formula  symmetry  system  functional  remark  result  measured
B20 iron monosilicide  -  -  r2SCAN0  -  volume 11.5 Å³/atom  -
Ge (germanium)  -  -  HSEsol  -  isotropic shear modulus 57.9 GPa; isotropic Young's modulus 139 GPa; isotropic Poisson's ratio 0.203; elastic constant C11 135 GPa; elastic constant C12 49.7 GPa; elastic constant C13 49.7 GPa  shear modulus 53 GPa, Young's modulus 128 GPa, Poisson's ratio 0.27 (diamond, 300 K), C11 129 GPa (diamond), C12 48 GPa (cubic, single crystal, 298 K)
orthorhombic ruthenium sesquisilicide  -  -  PBE0  -  calculated least direct gap 1.75 eV  band gap 0.7 eV (orthorhombic, bulk sample, from intrinsic conduction, high-temperature resistivity)
monoclinic NbSe3 (niobium triselenide)  P21/m, No. 11  -  vdW-DF3-opt2  -  magnetic moment 0.00 μB/atom  -
monoclinic LiV3O8 (lithium trivanadate)  P21/m, No. 11  -  LAK  without LO-TO splitting  highest zone-center phonon 1062 cm-1  -
cubic perovskite barium iridate  -  -  SCAN  -  formation energy -1.73 eV/atom  -
monoclinic RbBa2P5O15  Pc, No. 7  -  r2SCAN0  -  lattice constant a 8.677 Å; lattice constant b 7.307 Å; lattice constant c 13.899 Å; cell angle β 128.45 degrees  -
cubic CuAl2O4 (copper aluminate)  Fd-3m, No. 227  -  B3LYP  -  calculated band gap 2.70 eV  -
pyrite-type silicon diphosphide  Pa-3, No. 205  -  rVV10  -  volume 16.3 Å³/atom  volume 15.28 Å³/atom (diffraction)
orthorhombic CaCl2  Pnnm  -  r2SCAN  -  volume 28.0 Å³/atom  volume 28.09 Å³/atom (diffraction)
SrIn2As2  P63/mmc  -  AM05  -  formation energy -0.60 eV/atom  -
weissbergite (thallium antimony sulfide)  -  -  PBE0  -  electronic permittivity 7.30  electronic permittivity 10.732 (300 K, refractive index dispersion)
tetragonal Ti2Ag  I4/mmm, No. 139  -  PET-MAD (a learned potential that was trained on r2SCAN), at its own relaxed structure and not DFT's  -  volume 17.1 Å³/atom  -
inverse spinel magnesium ferrite  Imma, No. 74  -  r2SCANh  -  calculated band gap 2.14 eV  -
orthorhombic PbVO2(SeO3)F  Pbca, No. 61  -  BEEF-vdW  -  formation energy -1.74 eV/atom  -
1T-PtS2  P-3m1  -  r2SCAN+rVV10  -  lattice constant a 3.552 Å; lattice constant c 5.127 Å  a = 3.544, c = 5.029 Å (CdI2 type)
hexagonal Mn3Sn  P63/mmc, No. 194  -  r2SCAN  -  isotropic shear modulus 42.6 GPa; isotropic Young's modulus 106 GPa; isotropic Poisson's ratio 0.243; elastic constant C11 118 GPa; elastic constant C12 36.5 GPa; elastic constant C13 41.1 GPa  C13 18.1 GPa (hexagonal kagome, antiferromagnetic, single crystal, 300 K, resonant ultrasound spectroscopy)
CaNb2O6  Pbcn  -  revTPSS  -  formation energy -2.85 eV/atom  formation enthalpy -2664 kJ/mol (powder, 298.15 K)
tetragonal Ca2MgSi2O7 (dicalcium magnesium disilicate)  P-421m, No. 113  -  B3LYP  -  bulk modulus 90 GPa  bulk modulus 93.5 GPa (powder, synchrotron X-ray diffraction)
xenotime YPO4  I41/amd  -  r2SCAN+D4  -  highest phonon at Γ with LO-TO splitting 1190 cm⁻¹  -
C15 LuFe2  Fd-3m  -  rev-vdW-DF2  -  volume 14.7 Å³/atom  -
zinc gallate spinel  -  -  vdW-DF2  -  bulk modulus 148 GPa  bulk modulus 233 GPa (spinel)
monoclinic CuCd(SeO3)2  P21/c, No. 14  -  revPBE  it relaxed far from the starting structure  lattice constant a 7.373 Å; lattice constant b 12.700 Å; lattice constant c 7.593 Å; cell angle β 96.14 degrees  -
perovskite potassium zinc fluoride  Pm-3m, No. 221  -  HSE06+D3  -  lattice constant a 4.041 Å  a = 4.055 Å (cubic perovskite, X-ray diffraction)
rhombohedral YFe3  R-3m, No. 166  -  vdW-DF3-opt2  -  spin moment of Y 0.24 μB; spin moment of Fe 2.07 μB  ordered moment 1.77 μB (polycrystal, for Fe, 2 K, mean over Fe sites)
Eu3In2P4  Pnnm  -  revPBE  -  spin moment of Eu 6.77 μB  -
wurtzite ZnS  P63mc  -  PBE0  of the electrons alone, at long wavelengths  refractive index 2.25; birefringence 0.0204  ZnS (wurtzite, P63mc): size of the birefringence 0.004 (single crystal, at 1400 nm); ZnS (β, cubic, F-43m): refractive index 2.368 (single crystal, at 589 nm)
skutterudite cobalt triantimonide  -  -  PBE0  without LO-TO splitting  highest zone-center phonon 285 cm-1  highest zone-centre phonon 275 cm⁻¹ (skutterudite, highest infrared-active F_u mode, far-infrared spectroscopy)
monoclinic Li2In2SiSe6  Cc, No. 9  structure from r2SCAN with the rVV10 vdW correction  r2SCANh  -  calculated least direct gap 2.53 eV  band gap 2.54 eV (powder)
CdCl2-type nickel chloride  -  -  r2SCAN0  in its own antiferromagnetic order  magnetic moment 0.00 μB/atom  -
rhombohedral bismuth telluride  R-3m, No. 166  structure from r2SCAN with the rVV10 vdW correction  B3LYP  it relaxed far from the starting structure  calculated band gap 1.22 eV  band gap 0.13 eV (tetradymite-type, 300 K)
D019 lanthanum trialuminide  -  -  HSE06  -  lattice constant a 6.719 Å; lattice constant c 4.526 Å  a = 6.667, c = 4.616 Å (Ni3Sn type, X-ray powder diffraction)